DFT results

Compound	Space group	Case	Theory	Remark	Result	experimental value
Au3Al2GaS6	No. 8	-	PBE	doubtful	DOS within ~0.4 eV of E_F 0.293 states/eV per atom	-
NbMoSe4	-	2D sheet	PBE	-	work function Φ 5.49 eV	-
NaNbS2	No. 194	-	PBEsol	-	volume 17.5 Å^3/atom	volume = 17.81 Å³/atom (diffraction)
NbMoNi4Al2	P4/mmm	+4.5% shear strain between [001] and [100]	PBEsol	-	avg. NN distance r_NN 2.485 angstrom; shortest center-to-vertex distance in the Mo coordination polyhedron 2.499 angstrom; longest Mo–X distance (X = first-shell neighbor) 2.551 angstrom	-
CTiO4	Cmmm	-	MACE-MPA-0 (machine-learned potential)	-	volume 8.6 Å^3/atom	-
SnGeSi	No. 8	-	PBEsol	doubtful: it includes the strain energy of another functional's geometry	heat of formation 0.08 eV/atom	-
YAgS2O8	No. 38	at 10 GPa	LDA	-	theoretical smallest direct gap 2.895 eV	-
InGaO3	No. 8	-1.6% biaxial strain in the (010) plane	PBEsol	-	a 12.34 angstrom; b-axis lattice constant 3.261 angstrom; length of lattice vector c 5.928 angstrom; calculated density 6.559 g/cm^3; avg. NN distance r_NN 1.932 angstrom; shortest center-to-vertex distance in the In coordination polyhedron 1.998 angstrom	-
IrCo2	P-3m1	at 5 GPa	MACE-MPA-0 (machine-learned potential)	not the ground state	volume 12.2 Å^3/atom	-
Al2Cu	P-3m1	+0.5% uniaxial strain along [1-100]	revPBE	-	volume 15.0 Å^3/atom	unstrained Al2Cu (I4/mcm): volume = 14.96 Å³/atom (diffraction)
Zr3Te2S	No. 155	-0.8% biaxial strain in the (0001) plane	PBE	-	volume 21.9 Å^3/atom	-
Bi-IV	No. 64	-0.5% biaxial strain in the (001) plane	PET-OMat-S (machine-learned potential)	-	strain energy E_s 0.288 meV/atom; ⟨σ_∥⟩ (tension positive) -0.289 GPa	-
2H-InAs	-	-	PBEsol	-	wavenumber of the lowest-lying optical phonon at the Brillouin zone centre (negative if imaginary) 37.87 1/cm	-
HfZr2S6	-	2D sheet, +3% uniaxial strain in its plane, at right angles to a shortest lattice vector, other dimensions held	PBE	-	theoretical bandgap 1.07 eV	-
MnFe3Ni3Co	No. 25	-	PBEsol	-	magnetization M 1.71 μB/atom	-
TiSi5N8	I-4	at 6 GPa	GFN1-xTB (tight binding)	-	electron band mass 3.64 mₑ	-